How well do first-principles methods describe Zn6Sb5 (R-3c)?

### Volume
| source | value | notes |
|---|---|---|
| r²SCAN+rVV10 | 23.4 Å³/atom | calculated |
| lab | 24.37 Å³/atom | diffraction |